Computed values

Crystal	Symmetry	Case	Functional	Result	lab value
ZrSe	P4/nmm	-	r2SCAN+D3(BJ)	lattice constant a 3.638 Å; lattice constant c 6.109 Å; density 6.991 g/cm³; mean distance to the nearest neighbour 2.731 Å; mean distance from Se to its 5 nearest neighbours 2.761 Å	-
InGaB2N4	I-42m	under biaxial strain of +1.6% in the (110) plane	r2SCAN	lattice constant a 4.104 Å; lattice constant c 8.976 Å; density 5.760 g/cm³; mean distance to the nearest neighbour 1.759 Å; shortest distance from Ga to its first shell of neighbours 1.952 Å; longest distance from Ga to its first shell of neighbours 1.967 Å	-
MgSc2In	Fm-3m	-	r2SCAN	lattice constant a 7.096 Å; density 4.258 g/cm³; mean distance to the nearest neighbour 3.073 Å	-
HfTiS4	Pmn2_1	-	r2SCAN	lattice constant a 4.929 Å; lattice constant b 5.006 Å; lattice constant c 10.77 Å; density 4.433 g/cm³; mean distance to the nearest neighbour 2.362 Å	-
LiIBr2	P6_3/mmc	uniaxial strain ε = +2% along [1-100]	r2SCAN	lattice constant a 4.282 Å; lattice constant c 16.29 Å; density 3.820 g/cm³; mean distance to the nearest neighbour 2.741 Å; shortest distance from Br to its first shell of neighbours 2.726 Å; longest distance from Br to its first shell of neighbours 2.833 Å	-
Ni2Ga2Si	C2/m	-	r2SCAN	lattice constant a 6.788 Å; lattice constant b 3.918 Å; lattice constant c 4.893 Å; density 7.272 g/cm³; mean distance to the nearest neighbour 2.393 Å; mean distance from Si to its 6 nearest neighbours 2.363 Å	-
SnHgS2	P-3m1	-	r2SCAN	lattice constant a 3.657 Å; lattice constant c 9.225 Å; density 5.958 g/cm³; mean distance to the nearest neighbour 2.845 Å; mean distance from Hg to its 12 nearest neighbours 3.721 Å	-
GeSiO4	Cmmm	at a pressure of 9 GPa	r2SCAN	lattice constant a 5.978 Å; lattice constant b 6.037 Å; lattice constant c 2.759 Å; density 5.495 g/cm³; mean distance to the nearest neighbour 1.785 Å; shortest distance from Si to its first shell of neighbours 1.767 Å	-
ScAg2GaS4	I-4	-	HSE06	lattice constant a 5.767 Å; lattice constant c 11.13 Å; density 4.117 g/cm³; mean distance to the nearest neighbour 2.380 Å	-
ScZnAlO4	R3m	uniaxial strain ε = +1.2% along [0001]	r2SCAN	lattice constant a 3.210 Å; lattice constant c 25.62 Å; density 4.388 g/cm³; mean distance to the nearest neighbour 1.934 Å; shortest distance from O to its first shell of neighbours 1.853 Å; longest distance from O to its first shell of neighbours 2.136 Å	-
Cd4SSe3	Pm	under biaxial strain of +0.8% in the (001) plane	HSE06	lattice constant a 7.066 Å; lattice constant b 4.335 Å; lattice constant c 7.391 Å; density 5.270 g/cm³; mean distance to the nearest neighbour 2.611 Å; shortest distance from S to its first shell of neighbours 2.565 Å	-
hafnium germanate	I-4m2	-	r2SCAN	lattice constant a 3.816 Å; lattice constant c 10.08 Å; density 7.127 g/cm³; mean distance to the nearest neighbour 1.921 Å; mean distance from Ge to its 6 nearest neighbours 1.921 Å	-
Pd6AgAu3Sn2	Cm	-	PBEsol	lattice constant a 8.352 Å; lattice constant b 7.595 Å; lattice constant c 6.456 Å; density 13.49 g/cm³; mean distance to the nearest neighbour 2.767 Å; β of the conventional cell 108.8 °	-
MgLaY	I4mm	-	r2SCAN	lattice constant a 5.396 Å; lattice constant c 25.89 Å; density 4.443 g/cm³; mean distance to the nearest neighbour 3.378 Å; shortest distance from Mg to its first shell of neighbours 3.257 Å; longest distance from Mg to its first shell of neighbours 4.003 Å	-
Mg2ZnO3	I4/mmm	-	PBEsol	lattice constant a 2.996 Å; lattice constant c 12.68 Å; density 4.728 g/cm³; mean distance to the nearest neighbour 2.105 Å	-
CePt5	P6/mmm	-	PBEsol	lattice constant a 5.323 Å; lattice constant c 4.372 Å; density 17.27 g/cm³; mean distance to the nearest neighbour 2.733 Å	a = 5.365, c = 4.379 Å (diffraction)